DFT results

Calculations on D022 VNi3 (I4/mmm) with B3LYP yield a lattice constant a of 3.521 Å and a lattice constant c of 7.222 Å. In the lab, VNi3 (I4/mmm) shows a = 3.542, c = 7.173 Å (D022).
With rVV10, we obtain for orthorhombic GdScS3 (Pnma, orthorhombic) a lattice constant a of 7.099 Å, a lattice constant b of 9.556 Å and a lattice constant c of 6.446 Å. Experimentally, it has a = 7.036, b = 9.457, c = 6.383 Å (diffraction, on the paper's own axes).
With r²SCAN, we obtain for monoclinic KSi2P3 (C2/c, monoclinic) a lattice constant a of 10.170 Å, a lattice constant b of 10.169 Å, a lattice constant c of 21.150 Å and a cell angle β of 96.91 degrees.
Calculations on orthoferrite SmFeO3 with RPBE yield a lattice constant a of 5.745 Å, a lattice constant b of 7.816 Å and a lattice constant c of 5.441 Å. In experiments on it, a = 5.592, b = 7.706, c = 5.398 Å (diffraction, on the paper's own axes).
Calculations on rhombohedral Na2SrGeS4 (R3c, rhombohedral) with HSEsol yield a lattice constant a of 23.464 Å and a lattice constant c of 6.890 Å. Experiment gives Na2SrGeS4 (R3c) a = 23.543, c = 6.946 Å (296 K, diffraction).
Calculations on Nb with GGA-PBE yield a lattice constant a of 3.309 Å. In experiments on it, a = 3.303 Å (bcc, 293 K).
Calculations on CrB-type ZrNi with PBE0 yield a lattice constant a of 3.226 Å, a lattice constant b of 10.053 Å and a lattice constant c of 4.054 Å. Experiment gives it a = 3.262, b = 9.972, c = 4.103 Å (orthorhombic Cmcm, 300 K, powder XRD, on the paper's own axes).
Calculations on InPS4 (I-4) with BLYP yield a lattice constant a of 6.065 Å and a lattice constant c of 9.395 Å. In the lab, it shows a = 5.623, c = 9.058 Å (diffraction).
With GGA-PBEsol, we obtain for monoclinic K2CuGa3Se6 (C2/c, monoclinic) a lattice constant a of 10.974 Å, a lattice constant b of 10.996 Å, a lattice constant c of 20.752 Å and a cell angle β of 97.66 degrees.
With LDA, we obtain for Ni2NbSn (Fm-3m) a lattice constant a of 6.064 Å. In the lab, it shows a = 6.156 Å (diffraction).
With revTPSS, we obtain for AlVTe2O8 (P21/c) a lattice constant a of 7.926 Å, a lattice constant b of 4.848 Å, a lattice constant c of 17.635 Å and a cell angle β of 112.83 degrees. Experiment gives AlVTe2O8 (P21/c) a = 7.935 Å (298 K, X-ray diffraction, on the paper's own axes).
Calculations on antifluorite Mg2Ge with HSE yield a lattice constant a of 6.383 Å. In experiments on Mg2Ge (Fm-3m), a = 6.38 Å (300 K).
Calculations on h-TbInO3 with LDA yield a lattice constant a of 6.234 Å and a lattice constant c of 12.127 Å. As measured, TbInO3 (P63cm) has a = 6.309, c = 12.307 Å (273 K, diffraction).
Calculations on monoclinic LaVO4 (P21/c, monoclinic) with r²SCAN yield a lattice constant a of 6.740 Å, a lattice constant b of 7.306 Å and a lattice constant c of 8.416 Å. Measurements on it find b = 7.283 Å (powder XRD at ambient pressure, on the paper's own axes).
With LAK, we obtain for monoclinic CaTiSiO5 (C2/c, monoclinic) a lattice constant a of 6.608 Å, a lattice constant b of 8.740 Å, a lattice constant c of 7.064 Å and a cell angle β of 113.88 degrees.
Calculations on corundum-type Ti2O3 (R-3c) with vdW-DF3-opt2 yield a lattice constant a of 5.073 Å and a lattice constant c of 13.878 Å. As measured, it has a = 5.16, c = 13.57 Å.
With r2SCAN0, we obtain for alpha-MoSi2 (I4/mmm) a lattice constant a of 3.180 Å and a lattice constant c of 7.770 Å. Measurements on it find a = 3.21, c = 7.88 Å (MoSi2 type (C11b)).
With rev-vdW-DF2, we obtain for spinel Co3S4 a lattice constant a of 9.255 Å. When it is measured, a = 9.38 Å (D7_2).
With SCAN, we obtain for cubic spinel CdCr2O4 a lattice constant a of 8.592 Å. When CdCr2O4 (Fd-3m) is measured, a = 8.567 Å (spinel).
Calculations on hexagonal La2O3 with rev-vdW-DF2 yield a lattice constant a of 3.928 Å and a lattice constant c of 6.096 Å. When La2O3 (P-3m1) is measured, a = 3.938, c = 6.142 Å (hexagonal).
Calculations on monoclinic YCd4O(BO3)3 (Cm, monoclinic) with GGA-PBEsol yield a lattice constant a of 7.892 Å, a lattice constant b of 15.659 Å, a lattice constant c of 3.483 Å and a cell angle β of 99.88 degrees.
With rVV10, we obtain for blue vitriol (CuSO4·5H2O) a lattice constant a of 6.009 Å, a lattice constant b of 6.045 Å, a lattice constant c of 10.717 Å, a cell angle α of 77.44 degrees, a cell angle β of 82.39 degrees and a cell angle γ of 72.82 degrees. When it is measured, a = 5.968, b = 6.096, c = 10.637 Å (single crystal, 100 K, single-crystal X-ray diffraction, on the paper's own axes).
With vdW-DF3-opt2, we obtain for Bi2I4O13 (P212121) a lattice constant a of 5.652 Å, a lattice constant b of 12.341 Å and a lattice constant c of 16.870 Å. Experiment gives it a = 5.683, b = 12.394, c = 16.849 Å (163 K, diffraction, on the paper's own axes).
With r²SCAN, we obtain for ottemannite Sn2S3 a lattice constant a of 9.182 Å and a lattice constant c of 14.390 Å. As measured, Sn2S3 (Pnma) has a = 8.864, b = 3.747, c = 14.02 Å (diffraction, on the paper's own axes).